DFT results

Y₄CuTe₃ in #65 by r2SCAN+rVV10 -> ΔEf -1.21 eV per atom
YScO₃ (yttrium orthoscandate) in #62, without spin polarization by r2SCAN+U+rVV10 -> ΔEf -3.95 eV per atom
Ce₂Ni₁₂P₇ in #174 by DFT-r2SCAN -> ΔEf -0.78 eV per atom
Y₃Zr₂N₄ in #164 by DFT-r2SCAN -> ΔEf -1.73 eV per atom
La₃Ni₂Cu₉ in #71 by DFT-r2SCAN -> ΔEf -0.14 eV per atom
LuY₁₅Mo₁₆O₄₈ in #8 by r2SCAN+U -> ΔEf -2.96 eV per atom
KNaGdTaO5 in P4/nmm by DFT-r2SCAN -> ΔEf -2.97 eV per atom
maricite sodium cobalt(II) phosphate by r2SCAN+rVV10 -> ΔEf -2.15 eV per atom
Sr₃In₂O₆ in #139 by DFT-r2SCAN -> ΔEf -2.43 eV per atom
TiSn7O8(SO4)8 in P-1 by r2SCANh -> ΔEf -1.61 eV per atom
Ag₁₆ScIn₇B₈S₃₂ in #82 by DFT-HSE06 -> ΔEf -0.49 eV per atom
AuCu3-type USn₃ by DFT-r2SCAN -> ΔEf -0.25 eV per atom; vs measured: formation enthalpy = -96.6 kJ/mol (298 K)
CaAlTaO5 in C2/c by DFT-r2SCAN -> ΔEf -3.32 eV per atom
rutile-type rhodium(IV) oxide by DFT-r2SCAN -> ΔEf -0.97 eV per atom; vs measured: formation enthalpy = -244.9 kJ/mol, or -0.8462 eV/atom (powder, 298.15 K, solid-state EMF cell)
Cs3Sr2F7 in I4/mmm by DFT-r2SCAN -> ΔEf -3.53 eV per atom
BiPtSe in P213 by DFT-r2SCAN -> ΔEf -0.39 eV per atom